| Compound | Space group | Case | Functional | Remark | Result | experiment |
|---|---|---|---|---|---|---|
| Na3BiO4 | Cmmm, #65 | substitutional N on the O site (6-fold site), doped with 12.5% nitrogen, biaxially strained by -0.8% in the ordered crystal's own (001) plane | HSE06@PBE | doubtful | theoretical widest gap near the Fermi level 1.803 eV | undoped Na3BiO4 (monoclinic, P2/c): band gap = 2.61 eV (powder) |
| high-temperature clinoenstatite (MgSiO3) | C2/c | - | r2SCAN | - | theoretical widest gap near the Fermi level 5.325 eV; theoretical gap between filled and empty levels 5.325 eV | MgSiO3 (enstatite, Pbca): band gap = 8.8 eV (300 K, normal-incidence specular reflectance) |
| Zn2SnGeO6 | R3, #146 | substitutional N on the O site (4-fold site), substituted fraction x = 1/24 | HSE06 | - | theoretical widest gap near the Fermi level 2.628 eV; theoretical gap between filled and empty levels 2.628 eV; net spin moment of the cell 1 μB; largest spin moment on one atom 0.636 μB | - |
| InGaAl2O6 | R3 | Ge substituting for Ga, 1 in 4 | PBE+D3 | - | theoretical widest gap near the Fermi level 2.674 eV; theoretical gap between filled and empty levels 0.000 eV | - |
| InGaSb2 | P-4m2 | - | LAK | - | theoretical widest gap near the Fermi level 0.312 eV; theoretical gap between filled and empty levels 0.312 eV | Ga0.5In0.5Sb (alloy, F-43m): band gap = 0.43 eV |
| MgZnSi2N4 | Pc, #7 | neutral N vacancy defect (site 4 of 4), 32-atom simulation cell | HSE06@PBE | - | theoretical widest gap near the Fermi level 1.843 eV; theoretical gap between filled and empty levels 1.100 eV; net spin moment of the cell 1 μB; largest spin moment on one atom 0.164 μB | - |
| 4H-SnS2 | - | substitutional As on the S site (site 1 of 2), substituted fraction x = 1/16 | HSEsol | - | theoretical widest gap near the Fermi level 0.428 eV; theoretical gap between filled and empty levels 0.000 eV; net spin moment of the cell 1 μB; largest spin moment on one atom 0.279 μB | undoped SnS2 (4-layer polytype, P63mc): band gap = 2.22 eV (optical absorption) |
| K3BaSe2Cl | P4/mmm, #123 | substitutional I on the Cl site, substituted fraction x = 1/4 | GLLB-SC | - | theoretical widest gap near the Fermi level 4.332 eV; theoretical gap between filled and empty levels 4.332 eV | - |
| Sc4In3N7 | C2/m, #12 | neutral N vacancy defect (site 1 of 4), 42-atom simulation cell | optB88-vdW | - | theoretical widest gap near the Fermi level 0.371 eV; theoretical gap between filled and empty levels 0.000 eV | - |
| tetragonal WO3 | P4/ncc | neutral W interstitial, 32-atom cell | PBE | - | theoretical widest gap near the Fermi level 1.617 eV; theoretical gap between filled and empty levels 0.000 eV | undoped WO3 (phase not stated): band gap = 2.7 eV (indirect, approximate) |
| La4Y2O9 | P-1, #2 | - | SCAN | - | theoretical widest gap near the Fermi level 4.269 eV; theoretical gap between filled and empty levels 4.269 eV | - |
| tetragonal SrTiO3 | I4/mcm, #140 | neutral Sr vacancy defect, 40-atom simulation cell | PBE | - | theoretical widest gap near the Fermi level 1.942 eV; theoretical gap between filled and empty levels 0.000 eV | undoped SrTiO3 (perovskite, I4/mcm): band gap = 3.22 eV (single crystal, 8 K, photoluminescence) |
| cubic RuTe2 | - | neutral antisite Ru on the Te sublattice, 24-atom simulation cell | r2SCAN | - | theoretical widest gap near the Fermi level 0.268 eV; theoretical gap between filled and empty levels 0.268 eV | undoped RuTe2 (Pa-3): band gap = 0.39 eV (single crystal, optical absorption) |
| InAl2P3 | P3m1 | - | PBE | - | theoretical widest gap near the Fermi level 1.338 eV; theoretical gap between filled and empty levels 1.338 eV | - |
| SnGe3Si2N8 | Pm, #6 | - | r2SCANh | - | theoretical widest gap near the Fermi level 3.511 eV; theoretical gap between filled and empty levels 3.511 eV | - |
| Ga3Al3As5Sb | P3m1 | neutral As-on-Sb antisite, 48-atom cell | HSE03 | - | theoretical widest gap near the Fermi level 0.777 eV; theoretical gap between filled and empty levels 0.777 eV | - |
| BiSbN2F2 | C2/c, #15 | - | HSE06@PBE | - | theoretical widest gap near the Fermi level 2.738 eV; theoretical gap between filled and empty levels 2.738 eV | - |
| Sb4Te5Se | P1, #1 | - | r2SCAN0 | - | theoretical widest gap near the Fermi level 0.870 eV; theoretical gap between filled and empty levels 0.870 eV | - |
| InGa2Al3As6 | P1, #1 | neutral antisite In on the Al sublattice (site 3 of 3), 24-atom simulation cell | HSE06 | - | theoretical widest gap near the Fermi level 1.401 eV; theoretical gap between filled and empty levels 1.401 eV | - |
| Mg2CdZnO4 | Pm, #6 | - | PBE0@PBE | - | theoretical widest gap near the Fermi level 3.390 eV; theoretical gap between filled and empty levels 3.390 eV | - |
| Al3P2As | P1, #1 | substitutional Ge on the As site (site 1 of 2), substituted fraction x = 1/4 | PBE+D3(BJ) | - | theoretical widest gap near the Fermi level 0.742 eV; theoretical gap between filled and empty levels 0.000 eV | - |
| InGaAlAs3 | P3m1, #156 | substitutional Cd on the Ga site, substituted fraction x = 1/4 | r2SCAN | - | theoretical widest gap near the Fermi level 0.726 eV; theoretical gap between filled and empty levels 0.000 eV | - |
| B4 MgO | - | - | PBEsol | - | theoretical widest gap near the Fermi level 3.369 eV; theoretical gap between filled and empty levels 3.369 eV | MgO (Fm-3m): band gap = 7.8 eV (direct) |
| Li2TaNbO6 | R3, #146 | neutral O vacancy defect (site 2 of 2), 40-atom simulation cell | PBEsol | - | theoretical widest gap near the Fermi level 2.960 eV; theoretical gap between filled and empty levels 0.407 eV | - |
| CdHg2S3 | P3m1, #156 | neutral interstitial S, 24-atom simulation cell | revPBE | - | theoretical widest gap near the Fermi level 0.440 eV; theoretical gap between filled and empty levels 0.440 eV | - |
| AgReO4 | I41/a | - | BLYP | - | theoretical widest gap near the Fermi level 2.147 eV; theoretical gap between filled and empty levels 2.147 eV | - |
| CdZn5S3Se3 | P3m1, #156 | - | HSE06 | - | theoretical widest gap near the Fermi level 1.865 eV; theoretical gap between filled and empty levels 1.865 eV | - |
| GeSi5N8 | Pm | - | LDA | - | theoretical widest gap near the Fermi level 4.074 eV; theoretical gap between filled and empty levels 4.074 eV | - |
| β-Ga2O3 | C2/m | neutral O interstitial, 30-atom cell | HSE06@PBE | - | theoretical widest gap near the Fermi level 3.941 eV; theoretical gap between filled and empty levels 3.941 eV | undoped Ga2O3 (monoclinic, C2/m): band gap = 4.9 eV |
| ZrTiO4 | Pc, #7 | neutral interstitial O, 24-atom simulation cell | PBE0 | - | theoretical widest gap near the Fermi level 5.048 eV; theoretical gap between filled and empty levels 5.048 eV | undoped ZrTiO4 (alloy, Pbcn): band gap = 3.65 eV (diffuse reflectance at room temperature) |
| Mg4I3Br5 | - | sheet | HSE06@PBE | - | theoretical widest gap near the Fermi level 5.009 eV; theoretical gap between filled and empty levels 5.009 eV | - |
| W3MoS2Se6 | Cm | neutral Se-on-S antisite (site 2 of 2), 24-atom cell | HSE06@PBE | - | theoretical widest gap near the Fermi level 1.342 eV; theoretical gap between filled and empty levels 1.342 eV | - |